DFT results

1. PdAgCuO4 in Imma, no. 74, -1% biaxial strain parallel to (001): MACE-MPA-0 (machine-learned potential) strain energy Es 0.768 meV/atom, average in-plane normal stress (+ tensile, − compressive) -1.001 GPa
2. CuClI in P2_1/m, no. 11: rev-vdW-DF2 ΔHf -0.48 eV per atom
3. TaNb2AsO10 in Cm, at 8 GPa: r2SCAN0 calculated band-gap energy 5.04 eV
4. MnFe5PtCo in Amm2: PBEsol+SOC D(E) averaged from about 0.2 eV below to about 0.2 eV above EF 0.807 states/eV per atom, highest spin moment of any atom 2.849 μB, largest orbital moment magnitude on any atom 0.080 μB
5. Cr2Au5Si in Pbam, no. 55: LDA (remark: not the ground state; doubtful: it includes the strain energy of another functional's geometry) ΔHf 0.20 eV per atom
6. HfSnPtS6 in P-31c, no. 163: LDA calculated smallest direct gap 1.349 eV
7. cubic GeTe in Fm-3m, at 2 GPa: PBEsol cell volume per atom 24.8 A^3/atom [measured: GeTe (Fm-3m) at ambient pressure: volume 27.16 Å³/atom (diffraction)]
8. CoAg3Cu4 in P2/m, no. 10: EAM (force field) bulk elastic modulus 124 GPa
9. MgGaF5 in C2/c, no. 15: HSE06 calculated band-gap energy 7.77 eV
10. Mo4SiC2P in P-6m2, no. 187: SCAN+rVV10 ΔHf -0.11 eV per atom
11. WMoPt2 in P4/mmm, no. 123: HSE12s D(E) averaged from about 0.2 eV below to about 0.2 eV above EF 0.523 states/eV per atom, average Fermi velocity 6.692 10⁵ m/s
12. MgAg5Al4 in P4/mmm, no. 123: r²SCAN (remark: doubtful: it relaxed to a cell whose proportions differ from the given one's by over 8%) D(E) averaged from about 0.2 eV below to about 0.2 eV above EF 0.223 states/eV per atom, second-order elastic constant C11 88.01 GPa, second-order elastic constant C12 76.87 GPa, second-order elastic constant C13 104.8 GPa, second-order elastic constant C33 100.7 GPa, second-order elastic constant C44 66.62 GPa
13. brownmillerite Sr2In2O5 in Ima2, +0.8% biaxial strain in the (100) plane: r²SCAN longest In–neighbour distance in the first coordination sphere 2.256 Å, strain component in the direction normal to (100) -0.818 %
14. Zr6SiAs2 in P-62m, no. 189, cell parameters taken from Zr6SiSb2: PET-OMAD-S (machine-learned potential) bulk elastic modulus 86 GPa
15. Sn4Se3Te, 2D sheet, +1.5% equibiaxial in-plane strain: SCAN+rVV10 me* 0.18 m_0
16. InGaP2 in P3m1, no. 156, +1.5% biaxial strain parallel to (0001): PBEsol cell volume per atom 23.2 A^3/atom